Calculations on cryolite-type Na3ScF6 with HSE yield a calculated VBM–CBM gap of 9.37 eV.
With r2SCAN+rVV10, we obtain for ScZrBi (I4/mmm, tetragonal) a calculated VBM–CBM gap of 0.00 eV.
Calculations on MgGa2O4 (P21/c) with r2SCANh yield a calculated VBM–CBM gap of 4.13 eV.
With GW (G₀W₀@r2SCAN), we obtain for GaGeTe (R-3m, rhombohedral) (start: r²SCAN) a calculated VBM–CBM gap of 1.11 eV.
Calculations on K2PbO3 (Cmc21, orthorhombic) with r2SCANh yield a calculated VBM–CBM gap of 2.66 eV.
Calculations on Co7Ni3 (Amm2, orthorhombic) with GGA-PBEsol yield a calculated VBM–CBM gap of 0.00 eV.
Calculations on Na2LiUO4 (I4/mmm, tetragonal) with HSE yield a calculated VBM–CBM gap of 3.66 eV.
With r²SCAN, we obtain for CuMnGaS3 (I-42d, tetragonal) a calculated VBM–CBM gap of 1.68 eV.
With HSE, we obtain for KAlH2 (Cmcm, orthorhombic) a calculated VBM–CBM gap of 1.77 eV.
With HSE, we obtain for CuSbS (Pnma, orthorhombic) a calculated VBM–CBM gap of 0.58 eV.
Calculations on GeAs2 (Pbam, orthorhombic) with r2SCAN+D4 yield a calculated VBM–CBM gap of 1.01 eV. When it is measured, the band gap is 1.06 eV.
With r²SCAN, we obtain for Rh (Pm-3m, cubic) a calculated VBM–CBM gap of 0.00 eV. When Rh (Fm-3m) is measured, the band gap is 0 eV (a metal, no gap).
With HSE, we obtain for La2MgSnO6 (P21/c) a calculated VBM–CBM gap of 5.78 eV.
Calculations on Bi2SiSe4 (R3m) with HSE (remark: without spin-orbit coupling) yield a calculated VBM–CBM gap of 0.48 eV.
With QSGW, we obtain for ZrSnO4 (P2/c, monoclinic) a calculated VBM–CBM gap of 6.97 eV.
With r²SCAN, we obtain for Ba2Zn3Si (Fmmm, orthorhombic) a calculated VBM–CBM gap of 0.00 eV.
With r²SCAN, we obtain for Mg2HgZnS4 (I-42m, tetragonal) a calculated VBM–CBM gap of 2.19 eV.
With HSE, we obtain for tetragonal Zn2TiO4 a calculated VBM–CBM gap of 4.24 eV. Experimentally, Zn2TiO4 (cubic inverse spinel, Fd-3m) has an optical gap of 3.44 eV (direct Tauc plot, phase assigned within multiphase powder, diffuse reflectance Tauc plot).
Calculations on CdO (Fm-3m, cubic) with r²SCAN yield a calculated VBM–CBM gap of 0.10 eV. In the lab, CdO (Fm-3m) shows an optical gap of 2.1 eV (mostly optical data, may exceed electronic gap).
With DD-r2SCANH with spin-orbit coupling, we obtain for Mg2GaPN4 (Pmn21, orthorhombic) a calculated VBM–CBM gap of 4.93 eV.
With HSE, we obtain for AsSe2 (C2, monoclinic) a calculated VBM–CBM gap of 1.96 eV.
With HSE, we obtain for CaMoO4 (C2/m, monoclinic) a calculated VBM–CBM gap of 5.67 eV. In the lab, CaMoO4 (I41/a) shows a band gap of 4.76 eV (single crystal, optical absorption edge).
Calculations on BaMg2Bi2 (P-3m1, trigonal) with HSE yield a calculated VBM–CBM gap of 1.12 eV.
Calculations on AgMg2GaSe4 (I-42m, tetragonal) with G0W0 with spin-orbit coupling yield a calculated VBM–CBM gap of 2.93 eV.